Calculated properties

[DFT-PBEsol] Hf2ZrSiO8 (Pmm2): volume = 10.4 Å³/atom
[SevenNet-0 (machine-learned potential)] monoclinic BaBiO3 (C2/m), biaxially strained by +1% in the (001) plane: volume = 17.4 Å³/atom; vs experimental value: unstrained BaBiO3 (C2/m): volume 16.42 Å³/atom (diffraction)
[DFT-PBE] TbNi4Ga (P6/mmm): volume = 14.3 Å³/atom
[GFN1-xTB (tight binding)] 2H graphite (C): volume = 8.5 Å³/atom; vs experimental value: volume 8.82 Å³/atom (diffraction)